Calculated properties

BaCd₂O₃ (P3̄m1, No. 164), fixed SrCd₂O₃ cell by PBEsol+D3 => calculated direct band gap 1.046 eV
BaAgO₄ (P1̄, No. 2) by TASK => calculated direct band gap 1.417 eV
Ca₂PF (Pmmn, No. 59), ε_biax = +3% in the (001) plane by HSE06 => calculated direct band gap 2.094 eV, E(ε) − E(0) 12.68 meV per atom, mean in-plane normal stress in the tension-positive convention 2.998 GPa
Mg₄ZnS₃Se₂ (R3m, No. 160) by HSEsol => calculated direct band gap 3.204 eV, hole effective mass m_h* harmonically averaged over directions 0.462 m_0
RaPdCl₆ (R3̄m, No. 166) by optB86b-vdW => calculated direct band gap 0.617 eV
Cd₃SSe₂ (P31m, No. 157) by r2SCAN0 => calculated direct band gap 2.621 eV
CdHfN₂ (I4₁/amd, No. 141) by r2SCAN+rVV10 => calculated direct band gap 2.131 eV
double perovskite Ba₂YSbO₆ by HSE06 => calculated direct band gap 5.755 eV
LiTiRuBi (F-43m), on the lattice of LiTiRuSb by LDA => calculated direct band gap 1.438 eV
caesium tellurate (Cs₂TeO₄) (I4/mmm, No. 139) by HSE06 => calculated direct band gap 3.432 eV
NaAu (Fm-3m) by HSE06 => calculated direct band gap 2.063 eV
In₃AlAs₂P₂ (P3m1, No. 156) by HSE06 => calculated direct band gap 1.288 eV
NaSr2AcTe2Se2 (P2/m) by HSE06 => calculated direct band gap 2.117 eV
In2Al5As4P3 (R3m), -1% biaxial strain in the (0001) plane by PBE0+SOC => calculated direct band gap 2.473 eV
Se₂Cl (C2/m, No. 12) by HSE06+D3(BJ) => calculated direct band gap 1.920 eV
zinc hexafluorostannate (ZnSnF₆) (R3̄, No. 148), ε_biax = -1.5% in the (0001) plane by HSE06 => calculated direct band gap 6.375 eV
Zn6HfO8 (Fm-3m) by WC => calculated direct band gap 1.152 eV
Ga₂TeSe (R3m, No. 160), under biaxial strain of +3% in the (0001) plane, other dimensions fixed by SCAN => calculated direct band gap 0.699 eV; vs measured: GaTe0.5Se0.5 (alloy, monoclinic, C2/m): band gap = 1.8 eV (nanostructure, photoluminescence)
RbC2N2Br (C2/m) by WC => calculated direct band gap 5.423 eV
InGa₅As₆ (P31m, No. 157), uniaxial [112̄0] strain of -3% by HSE06 => calculated direct band gap 0.942 eV, E(ε) − E(0) 7.740 meV per atom, uniaxial stress (tension positive) -3.454 GPa
MgPb₃S₂Se₂ (Pmm2, No. 25) by HISS => calculated direct band gap 0.827 eV, hole effective mass m_h* harmonically averaged over directions 0.128 m_0
CoAs2 (P21/c), +1% uniaxial strain along [010], other dimensions held by HSE06 => calculated direct band gap 0.376 eV; vs measured: unstrained CoAs2 (P21/c): band gap = 0.35 eV (thermal gap, approximate)
Li₃TaTe₄ (P4̄3m, No. 215) by DD-RSH-CAM => calculated direct band gap 3.589 eV
InAlSb2 (P3m1), -2.25% biaxial strain in the (0001) plane by evGW0@r2SCAN => calculated direct band gap 1.256 eV
CsClF (I4/mmm, No. 139) by r2SCAN+rVV10 => calculated direct band gap 3.818 eV
Pb2MgSnSe4 (P2/m) by HSE06 => calculated direct band gap 0.190 eV
ZrRu₂Si (Fm3̄m, No. 225), under 1.5 GPa pressure by HSE06 => calculated direct band gap 0.993 eV
AgPS (Pnma, No. 62), under 4.5 GPa pressure by HISS => calculated direct band gap 1.503 eV
MgSn₂S₂Se (Immm, No. 71) by r2SCAN0 => calculated direct band gap 1.843 eV
Zn₂SSe (P4̄m2, No. 115), ε_biax = +2.4% in the (001) plane by HLE17 => calculated direct band gap 2.561 eV
Al₂Ga₂PAs₃ (Pmm2, No. 25) by optB88-vdW => calculated direct band gap 1.003 eV
ScGaAl₂N₄ (Pmm2, No. 25) by HSE06 => calculated direct band gap 3.828 eV